DFT results

Y2HfSiO7 (Cm), neutral Hf interstitial, 33-atom cell
functional: DFT-LDA
computed widest gap near the Fermi level: 3.685 eV
computed gap between filled and empty levels: 0.701 eV

H2CdO2 (P-3m1, No. 164), Ag-on-Cd substitution (Ag_Cd), 25% Ag doping
functional: PBE+D3(BJ)
computed widest gap near the Fermi level: 0.699 eV
computed gap between filled and empty levels: 0.000 eV
observed: H2CdO2 (P-3m1): band gap 4.45 eV (nanostructure, 40 nm, optical absorption)